Formula & Symmetry & Functional & Mean atomic volume [Å^3/atom] & observed \\
\hline
AgBiS2 (silver bismuth sulfide) & R-3m & r2SCAN+rVV10 & 22 & AgBiS2 (P-3m1): volume = 22.79 Å³/atom (diffraction) \\
PtCaSr & F-43m & r2SCAN+rVV10 & 30 & - \\